crystal; space group; case; functional; remark; result; measured
erniggliite (Tl2As2SnS6); -; under biaxial strain of +2.4% in the (0001) plane, other dimensions fixed; r2SCAN; -; average electron effective mass 0.43 mₑ; -
thortveitite-type indium digermanate; -; +2.4% axial strain in the [001] direction; PBEsol; -; "direction-averaged hole mass m_h (harmonic mean) 1.329 mₑ; total energy per atom referenced to zero strain 3.107 meV/atom; stress along the uniaxial loading direction (positive for tension) 3.254 GPa"; -
t-hafnium(IV) oxide; -; biaxially strained by +3% in the (001) plane; PBEsol; -; average volume per atom 11.3 A^3/atom; unstrained HfO2 (P21/c): volume 11.53 Å³/atom (diffraction)
Ge2C; P-3m1; -; GFN1-xTB (tight binding); -; minimum optical phonon frequency ω_min at the Γ point (imaginary modes negative) 38.74 cm⁻¹; -
AlIn5P6; Cm; -; SevenNet-l3i5 (machine-learned potential); without LO-TO splitting; highest phonon wavenumber at q = 0 (without LO–TO splitting) 401 cm⁻¹; -
SrTiO3; R3m; -; PBEsol; without LO-TO splitting; highest phonon wavenumber at q = 0 (without LO–TO splitting) 544 cm⁻¹; SrTiO3 (cubic perovskite, Pm-3m): highest zone-centre phonon 544 cm⁻¹ (single crystal, 300 K, infrared ellipsometry)
Nb3ZrCN3; Pm; -; PBEsol; -; calculated energy gap 0.00 eV; -
ordered W0.5Mo0.5Se0.25S1.75; Cm; biaxially strained by +1% in the (100) plane; PBE+D3(BJ); -; "lattice parameter a 24.92 angstrom; cell length b 3.198 angstrom; lattice constant c 5.536 angstrom; theoretical density 6.662 g/cm^3; average nearest-neighbour interatomic distance 2.420 angstrom; smallest first-neighbour distance of tungsten 2.406 angstrom"; -